DFT results

ordered Sn<sub>0.375</sub>Ge<sub>0.625</sub> in Pm, No. 6 (+0.5% biaxial strain in the (001) plane) was studied in GFN1-xTB (tight binding), where its volume equals 27.4 Å³ per atom.

Within SevenNet-l3i5 (machine-learned potential), ordered GeS<sub>0.75</sub>Se<sub>1.25</sub> in C2, No. 5 is found to have a volume of 27.9 Å³ per atom.

ordered ZnSe<sub>0.8</sub>Te<sub>0.2</sub> in I-4m2, No. 119 (+2% biaxial strain in the (100) plane) was studied in SevenNet-0 (machine-learned potential), where its volume equals 25.3 Å³ per atom.

InNbS<sub>4</sub> in Cmmm, No. 65 (at 2 GPa) was studied in PBE, where its volume equals 22.3 Å³ per atom.

Within PET-MAD-S 1.6 (machine-learned potential), TiMoSi4 in Amm2 (+2% biaxial strain in the (001) plane) is found to have a volume of 14.1 Å³ per atom.

Within PET-OMat-S+D3(BJ) (machine-learned potential), Li3SbO4 in Pmn21 (at 3 GPa) is found to have a volume of 10.8 Å³ per atom. In the lab, Li3SbO4 (P2/c) at ambient pressure shows a volume of 9.49 Å³/atom (293 K, diffraction).

Within PBE+D2, FeAl in Pm-3m, No. 221 (at 5 GPa) is found to have a volume of 11.2 Å³ per atom. Experimentally, FeAl (Pm-3m) at ambient pressure has a volume of 12.32 Å³/atom (diffraction).

Within PBEsol, ordered Sc<sub>0.8</sub>Ga<sub>0.2</sub>N in C2/m, No. 12 is found to have a volume of 10.9 Å³ per atom.